First-principles data

At the r2SCAN+rVV10 level, P2O2F4 (space group P21/m) shows a volume of 14.7 Å³ per atom.
According to r2SCAN, trigonal LiLaCu₂P₂ (space group P-3m1) has a volume of 16.2 Å³ per atom.
According to r2SCAN+D4, Bi2ONI (space group Cccm) has a volume of 22.0 Å³ per atom.
According to r2SCAN+U, cubic Ba₂PbCoO₆ (space group Fm-3m) has a volume of 13.7 Å³ per atom.
According to r2SCAN+rVV10, tetragonal KMn₂NS (space group I4mm) has a volume of 17.8 Å³ per atom.
At the r2SCAN level, tetragonal BaAg₂GeS₄ (space group I-42m) shows a volume of 23.7 Å³ per atom. In the lab, it shows a volume of 23.36 Å³/atom (diffraction).
At the r2SCAN level, orthorhombic Na₂MgGaF₇ (space group Imma) shows a volume of 12.1 Å³ per atom.
According to r2SCAN+rVV10, monoclinic CaAl₂Cl₈ (space group C2/c) has a volume of 26.9 Å³ per atom.
At the r2SCAN level, orthorhombic AgTiO₃ (space group Pbcm) shows a volume of 12.2 Å³ per atom.
At the PBE level, marcasite-type RuTe2 (space group Pnnm) shows a volume of 23.4 Å³ per atom. In experiments on it, the volume is 22.66 Å³/atom (diffraction).
According to r2SCAN+rVV10, tetragonal CsBiFe₂O₅ (space group P4/mmm) has a volume of 13.4 Å³ per atom.
According to r2SCAN+rVV10, monoclinic bismuth tetroxide (BiO₂) (space group C2/c) has a volume of 14.0 Å³ per atom. Experimentally, it has a volume of 13.98 Å³/atom (diffraction).
According to r2SCAN+rVV10, rhombohedral Ba₄PbTe₄S (space group R3m) has a volume of 39.1 Å³ per atom.
According to r2SCAN, tetragonal Sr₂Mg₂Mn₂Ge₃ (space group I4mm) has a volume of 23.3 Å³ per atom.
According to r2SCAN+U, orthorhombic TiVO₄ (space group Cmmm) has a volume of 10.2 Å³ per atom.
At the r2SCAN level, Re2NiP (space group I-4) shows a volume of 12.7 Å³ per atom.